DFT results

A freestanding sheet of Sb2SeTe2 (+0.8% biaxial strain in its plane) was studied in HSE06@PBE (remark: doubtful), where its electron affinity (EA) equals 3.97 eV.
Within PBEsol, Al3As2Sb (space group P3m1) is found to have a bulk elastic modulus of 64 GPa.
awaruite (FeNi3) was studied in PET-OMat-S (machine-learned potential) (remark: without LO-TO splitting), where its highest optical phonon frequency at Γ equals 278 cm-1.
Al2GaN3 (space group P3m1) was studied in PBEsol, where its cell length a equals 3.136 Å, its unit-cell edge length c equals 15.18 Å, its volumetric mass density equals 4.258 g cm⁻³ and its average nearest-neighbor distance equals 1.904 Å.
Within PET-MAD-S 1.6 (machine-learned potential), γ-N4Si3 is found to have an atomic volume of 8.2 Å³ per atom. Measurements on N4Si3 (P63/m) find a volume of 10.40 Å³/atom (295 K, diffraction).
LuInO3 (space group C2/m) was studied in PBE, where its atomic volume equals 13.9 Å³ per atom.
Within MACE-MPA-0 (machine-learned potential), Al2O9Sc3Y (space group P3m1) is found to have a minimum optical phonon frequency ω_min at the Γ point (imaginary modes negative) of -224.2 cm-1.
Within r2SCAN, C15 CaPt2 (space group Fd-3m) is found to have an atomic volume of 18.7 Å³ per atom.
GaN2Y (space group Cm) was studied in r2SCAN, where its harmonic mean of the directional hole effective masses equals 1.816 m₀.
NbSe2 (space group P63/mmc) (at 2 GPa) was studied in PBE+D3(BJ), where its volumetric strain equals -3.468 %.
Within PBE, Al2LuO6Sc (space group P-3m1) (+1.5% shear strain between [0001] and [1-100]) is found to have a calculated band gap of 4.01 eV.
InGaAsSb (space group Pmm2) (-3% biaxial strain in the (001) plane) was studied in PET-MAD-S 1.6 (machine-learned potential), where its total energy per atom referenced to zero strain equals 12.81 meV atom⁻¹ and its average in-plane stress (tensile positive) equals -2.454 GPa.
ordered Zr0.25Ti0.75Si (space group P21/m) was studied in PBEsol, where its electronic DOS in a window of about ±0.4 eV centered on the Fermi energy equals 0.388 states/eV per atom.
tetragonal ZrOS (space group P4/nmm) was studied in PBEsol (remark: doubtful), where its static relative permittivity equals 21.4.
Within PBEsol, Au4Pd (space group C2/m) (-3% biaxial strain in the (010) plane) (remark: doubtful: the k-mesh, or the interpolation on it, may be too coarse) is found to have an electronic DOS in a window of about ±0.2 eV centered on the Fermi energy of 0.283 states/eV per atom.
NbV (space group Cmmm) (+2.4% biaxial strain in the (010) plane) was studied in PBE, where its electronic DOS in a window of about ±0.2 eV centered on the Fermi energy equals 1.776 states/eV per atom, its mean Fermi speed equals 3.735 10⁵ m/s, its total energy per atom referenced to zero strain equals 10.50 meV atom⁻¹ and its average in-plane stress (tensile positive) equals 3.662 GPa.